Compound  Space group  Case  Theory  Remark  Result  observed
Sr2TlAsI2  P-6m2  +1.5% biaxial strain in the (0001) plane  HSE  -  calculated band gap 0.8 eV  -
monoclinic BaNCOCl  P2_1/m  -  GGA-PBEsol  doubtful: it includes the strain energy of another functional's geometry  E_form -1.6 eV per atom  -
rhombohedral ordered Sc0.5Al0.5N  R-3m  -  DFT-LDA  -  calculated band gap 0.7 eV  -
orthorhombic PbVOF4  Fdd2  -  PBE+U  -  a-axis lattice constant 8.373 Å; unit-cell parameter b 27.29 Å; unit cell dimension c 7.422 Å  -
monoclinic CaNiF5  C2/c  -  r²SCAN  -  net magnetic moment μ 0.1 Bohr magnetons per atom  -
Ba2LaCu3O7  Pmmm  -1.6% biaxial strain in the (001) plane  WC  -  calculated band gap 0.0 eV  -
monoclinic Zn3GeSSe2Te  Pm  -  rSCAN  -  calculated band gap 1.0 eV  -
SmSI-type HfNCl  -  +1.6% biaxial strain in the (0001) plane  PBE+D3(BJ)  -  softest optical mode frequency at q = 0 (negative if unstable) 106.6 1/cm; average ε∞ 5.125  -
monoclinic ordered GeZr0.5Ti0.5O4  P2  +1.5% biaxial strain in the (001) plane, other dimensions held  MACE-MPA-0+D3(BJ) (machine-learned potential)  -  ΔE vs. the undeformed cell 6.527 meV/atom; mean biaxial stress (tension positive) 5.633 GPa  -
rock-salt MgS  Fm-3m  +2% biaxial strain in the (001) plane  GGA-PBE  -  directional harmonic mean hole mass ⟨1/mh*⟩⁻¹ 0.527 mₑ  -
rhombohedral AsSbI6  R3  -  PBE+D3(BJ)  -  average volume per atom 38 Å^3/atom  -
cubic Ba2BiTaS6  Fm-3m  at 4 GPa  PBE0@PBE  -  calculated Eg^dir 2.541 eV  -
rhombohedral Be3Ti  R-3m  +2.4% uniaxial strain along [11-20]  CHGNet 0.3.0 (machine-learned potential)  -  average volume per atom 10 Å^3/atom  -
BaZrPCl  R3m  -  GGA-PBE  doubtful: it includes the strain energy of another functional's geometry  E_form -1.3 eV per atom  -
trigonal CV2  P-3m1  +0.75% biaxial strain in the (0001) plane  MACE-MPA-0 (machine-learned potential)  -  average volume per atom 11 Å^3/atom  unstrained CV2 (Pbcn): volume 10.99 Å³/atom (diffraction)
orthorhombic Hf3ZrCN3  Pmm2  -  GGA-PBEsol  -  a-axis lattice constant 3.210 Å; unit-cell parameter b 4.526 Å; unit cell dimension c 6.429 Å; volumetric mass density 12.10 g/cm^3; ⟨dNN⟩ 2.252 Å; minimum distance from Zr to its nearest neighbors 2.263 Å  -
monoclinic InSbSTe2  Pm  -  GGA-PBEsol  -  average volume per atom 29 Å^3/atom  -
Y4Pd4AlBi  P4/m  +3% uniaxial strain along [100], other dimensions held  PW91  doubtful  ΔE vs. the undeformed cell 7.794 meV/atom  -
monoclinic SnSi2O6  C2  -  HSE  -  calculated band gap 5.2 eV  -
TaW2MoSe8  Pmm2  -1% biaxial strain in the (010) plane  GFN1-xTB (tight binding)  -  average volume per atom 18 Å^3/atom  -
trigonal ordered In0.75Ga0.25Te0.25Se0.75  P3m1  -  PET-OMat-S+D3(BJ) (machine-learned potential)  without LO-TO splitting  maximum zone-center phonon frequency (no LO-TO splitting) 247 1/cm  -
monoclinic ordered Cd0.5Zn0.5WO4  P2  -  GGA-PBEsol  -  E_form -1.9 eV per atom  -
Y2InN3  P-3m1  -  GGA-PBEsol  -  Hill shear modulus 96.06 GPa; Hill-averaged Young's modulus 242.9 GPa; second-order elastic constant C11 328.0 GPa; second-order elastic constant C12 105.2 GPa; second-order elastic constant C13 92.55 GPa  -
tetragonal ordered Ta0.5Nb0.5N  I4_1/amd  -  GGA-PBEsol  -  volumetric mass density 11.94 g/cm^3; ⟨dNN⟩ 2.179 Å; a-axis lattice constant 4.380 Å; unit cell dimension c 8.753 Å; mean bond length between the Ta site and its 6 nearest neighbours 2.185 Å  -